Ga2BiSbSe8 (space group Cmmm) was studied in GGA-PBEsol, where its mean atomic volume equals 26.0 Å³ per atom.
SrNiSn3 (space group I4mm) was studied in GGA-PBEsol, where its mean atomic volume equals 24.0 Å³ per atom. In the lab, it shows a volume of 24.44 Å³/atom (diffraction).
Within GGA-PBEsol, Y3Lu3WO12 (space group R3) is found to have a mean atomic volume of 12.9 Å³ per atom.
Within r2SCAN+SOC, Ca2PdGe (space group Amm2) is found to have a mean atomic volume of 25.1 Å³ per atom.
Y3HfCu2 (space group P4/mmm) was studied in r²SCAN, where its mean atomic volume equals 22.8 Å³ per atom.
Ag2SbOF5 (space group Imm2) was studied in r²SCAN, where its mean atomic volume equals 18.8 Å³ per atom.
Hf3Rh6Zn2Ga (space group Immm) was studied in HSEsol, where its mean atomic volume equals 14.8 Å³ per atom.
Within GGA-PBEsol, InGaB2N4 (space group I-42m) (uniaxial strain ε = -1.6% along [001]) is found to have a mean atomic volume of 9.1 Å³ per atom.
Zn4Hf4BiSb3 (space group I4mm) was studied in PET-OMAD-S (machine-learned potential), where its mean atomic volume equals 20.9 Å³ per atom.
Within GGA-PBEsol, K4H4TeSSe2 (space group Cm) is found to have a mean atomic volume of 25.5 Å³ per atom.
Nb3SeS5 (space group R3) was studied in rVV10, where its mean atomic volume equals 20.4 Å³ per atom.
Ba4SrO5 (space group I4/m) was studied in AM05, where its mean atomic volume equals 20.1 Å³ per atom.
Within optB88-vdW, Ta4NiCo (space group I422) is found to have a mean atomic volume of 15.6 Å³ per atom.
Within TM, CrFePt2 (space group I-4m2) is found to have a mean atomic volume of 13.7 Å³ per atom.
Cu2Ga2Se3S (space group C2) (pressurized to 3 GPa) was studied in r2SCAN+rVV10, where its mean atomic volume equals 20.0 Å³ per atom.
Within r²SCAN, ZrTaB4 (space group Immm) is found to have a mean atomic volume of 9.6 Å³ per atom.
CuGaZn (space group P4/nmm) was studied in LDA, where its mean atomic volume equals 15.0 Å³ per atom.
Within SCAN+rVV10, cubic BaFeO3 is found to have a mean atomic volume of 12.1 Å³ per atom. When BaFeO3 (R3m) is measured, the volume is 13.08 Å³/atom (293 K, diffraction).
Within vdW-DF2, ZnGa4P4S (space group R3m) is found to have a mean atomic volume of 22.2 Å³ per atom.
alpha-B (space group R-3m) was studied in OFR2, where its mean atomic volume equals 7.3 Å³ per atom. When it is measured, the volume is 7.32 Å³/atom (diffraction).
Within r²SCAN, MnIr2Ga (space group P4/mmm) is found to have a mean atomic volume of 13.8 Å³ per atom.
Within r²SCAN, MgScSe2 (space group R-3m) is found to have a mean atomic volume of 20.5 Å³ per atom.
Ba2V3O9 (space group P21) (biaxially strained by -0.5% in the (001) plane) was studied in r2SCAN+rVV10, where its mean atomic volume equals 14.4 Å³ per atom. Measurements on unstrained Ba2V3O9 (P21) find a volume of 14.70 Å³/atom (diffraction).
Ga3In2As4Sb (space group R3m) was studied in PET-OMat-S+D3(BJ) (machine-learned potential), where its mean atomic volume equals 26.4 Å³ per atom.